1. La3NbO7 in Cmcm: PBE (remark: doubtful) conduction-band effective mass 1.37 m₀
2. WSSe, sheet: PBEsol (remark: doubtful) electron affinity χ 3.86 eV
3. HfTiN2 in Pmmn, +1.2% shear strain between [010] and [001]: PBE mean distance to the closest neighbouring atom 2.176 angstrom, shortest center-to-vertex distance in the N coordination polyhedron 2.152 angstrom, maximum distance from N to its first-shell neighbors 2.247 angstrom
4. face-centered cubic metallic rhodium: r2SCAN cell volume per atom 14.0 Å³ per atom [experiment: volume 13.75 Å³/atom (diffraction)]
5. Pt2GeSi in Pmm2: PBE cell volume per atom 17.4 Å³ per atom
6. Pb2SnTiO6 in Pmm2: HSE06 theoretical lowest direct bandgap 3.415 eV
7. alpha-germanium monoselenide, -4.5% strain applied along the [001] axis: LDA cell volume per atom 21.2 Å³ per atom [experiment: unstrained GeSe (Pnma): volume 22.57 Å³/atom (diffraction)]
8. TaNb5N6 in P-6m2: SevenNet-0 (machine-learned potential) second-order elastic constant C44 138.8 GPa, ν (Hill average) 0.371, speed of sound (longitudinal, polycrystalline) 6.789 km s⁻¹, isotropic aggregate VS 3.075 km s⁻¹, elastic-constant Debye temperature TD 465.5 K